[HSE] CsRb₂Sb₂Cl₉ [No. 164]: calculated smallest valence-to-conduction band separation at the same k-point = 2.93 eV
[r²SCANh] CuMn₆(P₃O₁₀)(P₂O₇)₂ [No. 11]: calculated smallest valence-to-conduction band separation at the same k-point = 4.40 eV, mass density = 3.62 g/cm³, formation energy with respect to competing phases = 19 meV/atom
[HSE] Be₂SnSiP₄ [No. 82]: calculated smallest valence-to-conduction band separation at the same k-point = 1.89 eV
[HSE] CdSb₂O₆ [No. 162]: calculated smallest valence-to-conduction band separation at the same k-point = 3.97 eV, calculated E_gap with SO coupling = 3.62 eV, mass density = 6.47 g/cm³, formation energy with respect to competing phases = -66 meV/atom; vs experimental value: band gap 3.48 eV (powder, diffuse reflectance)
[HSE] Sm₂CuMnO₆ [No. 14] (remark: 4f levels left out): calculated smallest valence-to-conduction band separation at the same k-point = 2.98 eV
[HSE] Mg2SnSiP4 [I-4]: calculated smallest valence-to-conduction band separation at the same k-point = 2.32 eV
[HSE] MgMnTe₂ [No. 164]: calculated smallest valence-to-conduction band separation at the same k-point = 2.07 eV
[HSE] Zn3MoN4 [Pmn21]: calculated smallest valence-to-conduction band separation at the same k-point = 3.56 eV, calculated E_gap with SO coupling = 3.29 eV
[HSE] SrAs₂O₆ [No. 162]: calculated smallest valence-to-conduction band separation at the same k-point = 5.82 eV, calculated E_gap with SO coupling = 5.55 eV
[HSE] Ga3AlN4 [Pmn21]: calculated smallest valence-to-conduction band separation at the same k-point = 3.82 eV; vs experimental value: Ga3AlN4 (alloy, P63mc): band gap 3.95 eV (film, 106 nm, 300 K, spectroscopic ellipsometry)
[HSE] In3AlP4 [P-43m]: calculated smallest valence-to-conduction band separation at the same k-point = 2.07 eV, calculated E_gap with SO coupling = 2.04 eV; vs experimental value: In3AlP4 (alloy, P63mc): band gap 2.05 eV (nanostructure, 300 K, cathodoluminescence)
[r²SCAN] wurtzite BeO [P63mc]: calculated smallest valence-to-conduction band separation at the same k-point = 8.55 eV; vs experimental value: band gap 10.6 eV
[HSE] AcTaO₄ [No. 36]: calculated smallest valence-to-conduction band separation at the same k-point = 4.83 eV, calculated E_gap with SO coupling = 4.69 eV
[r²SCAN] LaGaTe2 [P21/m]: calculated smallest valence-to-conduction band separation at the same k-point = 1.35 eV
[HSE] orthorhombic BiSbSe₃ [No. 62]: calculated smallest valence-to-conduction band separation at the same k-point = 1.45 eV
[HSE] AgCd₂GaSe₄ [No. 121]: calculated smallest valence-to-conduction band separation at the same k-point = 1.44 eV; vs experimental value: AgCd2GaSe4 (Pmn21): band gap 1.7 eV (293 K, optical absorption edge)
[HSE] ZnIn₂SnSb₄ [No. 121]: calculated smallest valence-to-conduction band separation at the same k-point = 0.35 eV, calculated E_gap with SO coupling = 0.09 eV, mass density = 5.61 g/cm³, formation energy with respect to competing phases = 5 meV/atom
[r²SCAN] MgZnS₂ [No. 115]: calculated smallest valence-to-conduction band separation at the same k-point = 3.23 eV
[HSE] InSbTe [Pnma]: calculated smallest valence-to-conduction band separation at the same k-point = 1.02 eV
[HSE] K₂MnO₃ [No. 63]: calculated smallest valence-to-conduction band separation at the same k-point = 2.88 eV
[HSE] Cu2InAlSe3S [P1]: calculated smallest valence-to-conduction band separation at the same k-point = 1.63 eV, calculated E_gap with SO coupling = 1.59 eV, mass density = 4.96 g/cm³, formation energy with respect to competing phases = 23 meV/atom
[HSE] scheelite-type BaWO4 [I41/a]: calculated smallest valence-to-conduction band separation at the same k-point = 6.47 eV, mass density = 6.29 g/cm³, formation energy with respect to competing phases = -113 meV/atom; vs experimental value: density 6.4 g/cm³ (tetragonal)
[HSE] Ba₄Au₇AlF₃₂ [No. 1]: calculated smallest valence-to-conduction band separation at the same k-point = 4.45 eV, calculated E_gap with SO coupling = 4.29 eV
[HSE] Sr(SCN)₂ [No. 15]: calculated smallest valence-to-conduction band separation at the same k-point = 5.11 eV, calculated E_gap with SO coupling = 5.01 eV, mass density = 2.45 g/cm³, formation energy with respect to competing phases = 203 meV/atom
[HSE] Zr₃WN₆ [No. 45]: calculated smallest valence-to-conduction band separation at the same k-point = 2.43 eV, calculated E_gap with SO coupling = 2.39 eV
[HSE] Mg₅Te₄S [No. 119]: calculated smallest valence-to-conduction band separation at the same k-point = 3.06 eV, calculated E_gap with SO coupling = 2.78 eV
[HSE] BaSnO₂ [No. 59]: calculated smallest valence-to-conduction band separation at the same k-point = 2.15 eV, calculated E_gap with SO coupling = 2.10 eV
[HSE] Sm₃OSF₅ [No. 6] (remark: 4f levels left out): calculated smallest valence-to-conduction band separation at the same k-point = 4.70 eV
[HSE] BaZnAsF [No. 129]: calculated smallest valence-to-conduction band separation at the same k-point = 1.01 eV
[HSE] CoSb₃C₈N₈H₂₀F₂₄ [No. 1]: calculated smallest valence-to-conduction band separation at the same k-point = 2.63 eV
[HSE] delta-LiV₂O₅ [No. 63]: calculated smallest valence-to-conduction band separation at the same k-point = 1.24 eV
[HSE] Bi₂Se₃ [No. 12]: calculated smallest valence-to-conduction band separation at the same k-point = 0.88 eV; vs experimental value: Bi2Se3 (tetradymite, R-3m): band gap 0.27 eV (298 K)